PBE+D3(BJ) gives ordered Sn₀.₅Si₁.₅GeC (space group No. 35) (at a pressure of 7.5 GPa) a density of electronic states g(E) within roughly 0.2 eV on either side of the Fermi level of 0.198 states/eV per atom.
SCAN gives RuCoNiAl6 (space group P-3m1) (P-3m1 order with 33% unlike pairs) a density of electronic states g(E) within roughly 0.4 eV on either side of the Fermi level of 0.488 states/eV per atom.
GLLB-SC predicts that LiAgP₂S₆ (space group No. 5) (ε_biax = -1.5% in the (010) plane, all other strains zero) has a conduction-band effective mass of 1.61 m_0.
PET-OMat-S (machine-learned potential) predicts that γ-tin difluoride ((001)-plane biaxial strain: +2%) has a strain energy of 1.190 meV per atom and a mean biaxial stress (tension positive) of 0.473 GPa.
PET-MAD-S 1.6 (machine-learned potential) predicts that SnSi₄CGe₄ (space group No. 160) has an arithmetic mean of the Voigt and Reuss shear moduli of 41.80 GPa, a VRH-averaged elastic modulus E of 107.0 GPa, an elastic modulus C11 of 127.5 GPa, an elastic modulus C12 of 56.78 GPa, an elastic modulus C13 of 46.13 GPa and an elastic modulus C33 of 180.8 GPa.
DFT-PBEsol gives anatase titanium(IV) oxide ((110)-plane biaxial strain: +1%) an ε⊥ (normal to the (110) plane) of -1.092 %.
DFT-PBE gives LaSc₃N₄ (space group No. 65) (Imma ordering, 42% unlike pairs) a calculated bandgap of 0.00 eV.
MACE-MPA-0 (machine-learned potential) predicts that HfH₂ (hafnium(II) hydride) (space group No. 139) (same cell size and shape as TiH₂) (remark: doubtful: it relaxed to a cell whose proportions differ from the given one's by over 8%; without LO-TO splitting) has a highest-frequency Γ mode without LO–TO splitting of 1562 cm-1.
DFT (LDA) gives CdI2-type magnesium diiodide (space group No. 164) an atomic volume of 32.6 Å^3/atom. Measurements on it find a volume of 34.18 Å³/atom (150 K, diffraction).
DFT-PBEsol gives Cr₃Ga (space group No. 223) an atomic volume of 11.7 Å^3/atom. Experimentally, it has a volume of 12.58 Å³/atom (diffraction).
rev-vdW-DF2 gives In2AlB3As6 (space group P-6) (remark: doubtful) a density of electronic states g(E) within roughly 0.4 eV on either side of the Fermi level of 0.115 states/eV per atom.
Stillinger-Weber (force field) gives HgZnSSe (space group Pmm2) an atomic volume of 23.9 Å^3/atom.
PBEsol+D3(BJ) predicts that rhombohedral Sb (space group R-3m) (remark: doubtful) has a density of electronic states g(E) within roughly 0.2 eV on either side of the Fermi level of 0.135 states/eV per atom.
DFT-PBE gives Au₂InSb (space group No. 11) an average Au-site bond length (7 nearest neighbors) of 2.917 angstrom.
PET-OMAD-S (machine-learned potential) gives Ta₂NbMoC₂ (space group No. 156) (remark: without LO-TO splitting) a highest-frequency Γ mode without LO–TO splitting of 676 cm-1.
DFT (r2SCAN) predicts that Co₄InFeO₇ (space group No. 194) has a magnetization M of 0.00 μB per atom.